Formula & Space group & System & observed & Theory & Remark & Result \\
\hline
tetragonal Na2Mg2CS & P4mm, no. 99 & - & - & PET-MAD-S 1.6 (machine-learned potential) & - & lowest zone-center optical phonon frequency (negative if imaginary) 68.95 cm^-1 \\
MoSSe & - & sheet & - & MS2 & - & theoretical minimum direct energy gap 1.618 eV \\
trigonal TiSi3O8 & P3m1, no. 156 & +1.5% equibiaxial strain in (10-10) & - & r²SCAN & - & volume 18.8 Å³ per atom \\
monoclinic Au4Ag & C2/m, no. 12 & - & - & GGA-PBEsol & - & ΔEf -0.03 eV per atom \\
rhombohedral ordered Hg0.5Zn0.5S0.5Se0.5 & R3m, no. 160 & uniaxial strain ε = +2% along [0001] & - & GGA-PBEsol & - & volume 24.1 Å³ per atom \\
ZrW2TiSi4 & Pmm2 & at 16 GPa & - & r²SCAN & - & volume 14.3 Å³ per atom \\
trigonal ordered SnSi1.5Ge0.5C2 & P3m1, no. 156 & -2.25% biaxial strain parallel to (0001), zero out-of-plane strain & - & rev-vdW-DF2 & - & ⟨dNN⟩ 2.025 Å; shortest Si nearest-neighbour distance 1.853 Å; longest Si–neighbour distance in the first coordination sphere 1.914 Å \\
triclinic Sn3Si2GeS12 & P1, no. 1 & - & - & mBJ & - & theoretical minimum direct energy gap 2.252 eV \\
tetragonal K2TaVO6 & P4/mmm, no. 123 & - & - & GGA-PBE & - & Hill-averaged shear modulus GH 120.2 GPa; Young's modulus (Voigt–Reuss–Hill average) 294.2 GPa; C11 372.2 GPa; C12 78.90 GPa; C13 80.63 GPa; C33 372.8 GPa \\
monoclinic ordered Ga0.75Al0.25P0.75As0.25 & Cm, no. 8 & uniaxial strain ε = +3% along [010] & - & GFN1-xTB (tight binding) & - & total energy per atom referenced to zero strain 5.686 meV per atom; uniaxial tensile stress (negative in compression) 2.671 GPa \\
HfZrSe4 & P-3m1 & +1% biaxial strain in the (0001) plane & - & HSE & - & theoretical electronic band gap 0.80 eV \\
half-Heusler LiZnP & - & - & volume 16.08 Å³/atom (diffraction) & revPBE & - & volume 16.3 Å³ per atom \\
Ba2ZnH6 & I4/mmm & - & - & PET-MAD-S 1.6 (machine-learned potential) & without LO-TO splitting & maximum zone-center phonon frequency (no LO-TO splitting) 1399 cm^-1 \\
wurtzite CuI & P63mc & +1.6% uniaxial strain along [0001] & - & DFT-LDA & - & total energy per atom referenced to zero strain 1.335 meV per atom; uniaxial tensile stress (negative in compression) 1.027 GPa \\
Ge5Si & Imm2 & +1.5% biaxial strain in the (001) plane & - & PET-OMAD-S (machine-learned potential) & - & lowest zone-center optical phonon frequency (negative if imaginary) 78.52 cm^-1 \\
β-BiI & C2/m & +1.5% biaxial strain in the (001) plane & unstrained BiI (C2/m): band gap 0.09 eV (ARPES) & HSE & - & theoretical electronic band gap 0.95 eV \\
monoclinic LiAg2 & P2/m, no. 10 & - & - & revTPSS & - & average DOS within approximately ±0.2 eV of the Fermi level 0.247 states/eV per atom \\
rhombohedral HAsTe3 & R-3, no. 148 & - & - & DFT-LDA & - & lowest zone-center optical phonon frequency (negative if imaginary) -688.6 cm^-1 \\
cubic Sr2ScReO6 & Fm-3m, no. 225 & +1.5% equibiaxial strain in (001) & - & GGA-PBEsol & doubtful & net spin moment 0.07 μ_B/atom \\
tetragonal Ba2ZrPbO6 & P4/mmm, no. 123 & uniaxial strain ε = -1.5% along [001] & - & GGA-PBEsol & - & volume 15.0 Å³ per atom \\
CdZnTe2 & R3m & +1% uniaxial strain along [11-20] & - & GGA-PBE & - & avg. transverse strain εT -0.297 % \\
monoclinic ordered MoS0.25Se1.75 & Pm, no. 6 & -3% equibiaxial strain in (001) & - & PBE+D3(BJ) & - & theoretical electronic band gap 0.81 eV \\
2H-WS2 & P63/mmc & -2.25% uniaxial strain along [11-20] & unstrained WS2 (P63/mmc): band gap 1.35 eV (indirect, bulk) & GW (G0W0 from PBE) & doubtful: the step to a band edge, which was taken from another method's bands, may not hold here & theoretical electronic band gap 1.47 eV \\
orthorhombic ordered PtGe0.5Si0.5 & Pmc21, no. 26 & applied [100]–[001] shear of +1.5% & - & MACE-MPA-0 (machine-learned potential) & - & total energy per atom referenced to zero strain 0.517 meV per atom; shear component of the stress tensor 0.689 GPa \\
Si & - & sheet & - & r²SCAN & without LO-TO splitting & maximum zone-center phonon frequency (no LO-TO splitting) 602 cm^-1 \\
ZrHfO4 & P2/c & - & - & GGA-PBE & doubtful & direction-averaged hole mass mh (harmonic mean) 1.160 m₀ \\
Li3VO4 & Pmn21 & +1.6% uniaxial strain along [010], other dimensions held & - & GGA-PBE & - & lowest zone-center optical phonon frequency (negative if imaginary) 140.7 cm^-1; direction-averaged optical dielectric constant 3.157; directionally averaged long-wavelength refractive index 1.777 \\
hexagonal Mg4Ga2O7 & P63/mmc, no. 194 & at p = 4 GPa & - & GGA-PBEsol & - & volume 11.0 Å³ per atom \\
lautite (CuAsS) & Pnma & +0.5% biaxial strain in the (010) plane & unstrained CuAsS (Pnma): volume 19.35 Å³/atom (298 K, diffraction) & GGA-PBE & - & volume 20.2 Å³ per atom \\
hexagonal ordered In0.5Ga0.5S & P63mc, no. 186 & - & - & PET-OMAD-S+D3(BJ) (machine-learned potential) & - & C44 13.63 GPa \\
hexagonal Ir2Co3Al5 & P-6m2, no. 187 & - & - & GGA-PBE & - & volume 14.0 Å³ per atom \\
rhombohedral Si2CGe & R3m, no. 160 & uniaxial strain ε = +1.5% along [0001] & - & GGA-PBE & - & N(EF) 0.227 states/eV per atom; average Fermi velocity 7.626 10⁵ m/s; total energy per atom referenced to zero strain 1.535 meV per atom; uniaxial tensile stress (negative in compression) 2.325 GPa \\